First-principles data

BaNb2O6 [C2/m], -2.4% uniaxial strain along [001]; HISS+SOC; calculated band gap: 5.79 eV [experiment: unstrained BaNb2O6 (C2221): band gap 3.84 eV (powder, diffuse reflectance)]
Pb₂Mn₂S₃Te [No. 6]; r²SCAN; net magnetic moment: 0.00 μB per atom
Co₂GeS₄ [No. 121]; PBEsol (remark: without LO-TO splitting); highest zone-center phonon frequency: 397 cm⁻¹
SrCuH₃ [No. 36], at p = 10 GPa; r²SCAN; static dielectric constant: 10.4
Co₃Si [No. 194], +2.4% [0001] uniaxial strain; PET-MAD-S 1.6 (machine-learned potential) (remark: without LO-TO splitting); highest zone-center phonon frequency: 361 cm⁻¹
Rh₃Al [No. 221]; PBEsol; calculated band gap: 0.00 eV
FrCsPtH₂ [No. 63]; PBEsol; mean electronic relative permittivity: 5.467; long-wavelength refractive index (mean over directions): 2.338
KAgBiCl₆ [No. 5]; PET-MAD-S 1.6 (machine-learned potential); bulk modulus: 14 GPa
Sn₇S₂Se₂Te₃ [No. 12]; r²SCAN; density: 5.926 g/cm³; mean distance to the nearest neighbour: 2.941 Å; lattice constant a: 19.14 Å; lattice constant b: 4.311 Å; lattice constant c: 10.48 Å; β of the conventional cell: 111.5 °
Mo8CrW [P-1]; RPA@r2SCAN; energy of mixing from Mo4Cr and Mo4W in the I4/m structure: -2.475 meV/atom
TaNbSi2C4 [P3m1], -3% biaxial strain in the (10-10) plane; PET-OMat-S (machine-learned potential); volume: 12.0 Å³ per atom
CdMgSTe [No. 25], -2.25% (100) biaxial strain, out-of-plane dimension fixed; revPBE0; calculated band gap: 2.63 eV